Simulation summary

| formula | symmetry | case | functional | remark | result | observed |
|---|---|---|---|---|---|---|
| HgMg3SeTe3 | P3m1 | - | DFT (r2SCAN) | - | E_form -0.92 eV atom⁻¹ | - |
| ZrSHCl | R3m | - | HSE06+D3(BJ) | without LO-TO splitting | ω_max(Γ) 1423 cm-1 | - |
| NbPd₂Al | P4/mmm | - | hybrid DFT (HSE06) | - | elastic Debye temperature θD 381.2 K | - |
| Sn₃Se₄Te₂ | P-3m1 | - | SCAN+rVV10 | - | volume 28.3 Å³ per atom | - |
| Hg₅ZnSe₂Te₄ | P3m1 | - | DFT (r2SCAN) | - | softest optical mode frequency at q = 0 (negative if unstable) 14.60 cm-1 | - |
| Li₂MgSiSe₄ | I-4 | - | r2SCAN50 | - | calculated smallest valence-to-conduction band gap at the same k-point 6.313 eV | - |
| Y₂In | P6₃/mmc | uniaxially strained by -1.2% along [1-100] | DFT (PBEsol) | without LO-TO splitting | ω_max(Γ) 171 cm-1 | - |
| Lu₂Hf₂O₇ | C2/m | - | r2SCAN+D3(BJ)-ATM | - | E_form -3.74 eV atom⁻¹ | - |
| Ga3AlP2Sb2 | P3m1 | - | MACE-MPA-0 (machine-learned potential) | - | softest optical mode frequency at q = 0 (negative if unstable) 44.12 cm-1 | - |
| Rb₂HfCl₄Br₂ | I4/m | - | PET-OMat-S+D3(BJ) (machine-learned potential) | - | softest optical mode frequency at q = 0 (negative if unstable) 33.21 cm-1 | - |
| Ba₂LiAgP₂ | C2/m | - | MACE-MPA-0 (machine-learned potential) | - | VRH shear modulus G 28.05 GPa; E_Hill 70.25 GPa; max. Γ phonon freq. (computed cell) 322.7 cm-1; energy relative to the composition-weighted average of BaAgP and BaLiP in their P63/mmc forms -2.118 meV/atom; νH 0.252; longitudinal sound velocity vl (polycrystalline) 4.193 km/s | - |
| La₆SbAs₂Te₃ | C2/m | - | DFT (r2SCAN) | - | calculated density 6.268 g/cm3; ⟨dNN⟩ 3.153 angstrom; length of lattice vector a 14.31 angstrom; cell parameter along the b axis 6.411 angstrom; lattice constant c 9.055 angstrom; β angle of the conventional unit cell 108.4 ° | - |
| ordered Ga₀.₇₅Al₀.₂₅P₀.₂₅As₀.₇₅ | Pmm2 | uniaxially strained by -0.75% along [010] | DFT (r2SCAN) | - | E_strained − E_unstrained 0.502 meV/atom; longitudinal stress in uniaxial tension (+) or compression (−) -0.972 GPa | - |
| SrZnO2 | R-3m | - | DFT (PBEsol) | - | volume 18.4 Å³ per atom | SrZnO2 (Pnma): volume 13.90 Å³/atom (diffraction) |
| ordered In₂Si₀.₅Ge₀.₅STe₂ | Amm2 | - | PET-OMAD-S (machine-learned potential) | - | volume 25.3 Å³ per atom | - |
| MgSnN₂ | Cm | keeping the MgGeN₂ lattice | DFT (PBEsol) | - | softest optical mode frequency at q = 0 (negative if unstable) 72.18 cm-1 | - |
| Mg₇In | P-6m2 | - | BEEF-vdW | without LO-TO splitting | ω_max(Γ) 259 cm-1 | - |
| ordered ZrS₁.₅Se₀.₅ | C2/m | - | HSE06+D3(BJ) | doubtful | electron band mass 0.39 m_0 | - |
| ReTiMoS₆ | P3m1 | - | r2SCAN+rVV10 | - | E_form -0.98 eV atom⁻¹ | - |
| WMoRuPt | Ama2 | - | r2SCAN+SOC | - | volume 15.1 Å³ per atom | - |
| SnSi₅ | P3m1 | - | GFN1-xTB (tight binding) | without LO-TO splitting | ω_max(Γ) 468 cm-1 | - |
| SrAgZn | P4/nmm | on the lattice of SrPtZn | DFT (LDA) | - | average DOS within approximately ±0.2 eV of the Fermi level 0.558 states/eV per atom | - |
| SnSi₂Ge₃ | I-4m2 | uniaxially strained by -1% along [001] | DFT (r2SCAN) | - | ⟨ε⊥⟩ 0.281 % | - |
| NiAgCu3 | R3m | - | EAM (force field) | - | elastic constant C44 26.42 GPa; νH 0.389; longitudinal sound velocity vl (polycrystalline) 4.141 km/s; polycrystalline shear wave velocity 1.767 km/s; elastic Debye temperature θD 252.5 K | - |